Computed values

Formula, Space group, Method, Remark, Theoretical energy gap [eV], experiment
Tm2S3, P2/m, GW (G₀W₀@r2SCAN), 4f levels left out, 2.82, Tm2S3 (cubic): band gap = 2.43 eV
NaNbO3, I-42d, DD-r2SCANH with spin-orbit coupling, -, 5.08, NaNbO3 (Pbcm): band gap = 3.28 eV (approximate)
Ba2MgC6O6N6, R-3, HSE06, -, 5.69, -
wurtzite indium phosphide, -, r2SCAN+rVV10, -, 1.13, "InP (wurtzite, P63mc): band gap = 1.49 eV (nanostructure, 10 K, transient Rayleigh scattering)"
WTeSe, Cm, G0W0 with spin-orbit coupling, -, 1.14, -
TaSe, R-3m, vdW-DF-cx, -, 0.00, -
Bi6WO12, R-3, HSE06, -, 3.33, -
chalcopyrite ZnGeSb2, I-42d, r²SCAN, -, 0.14, -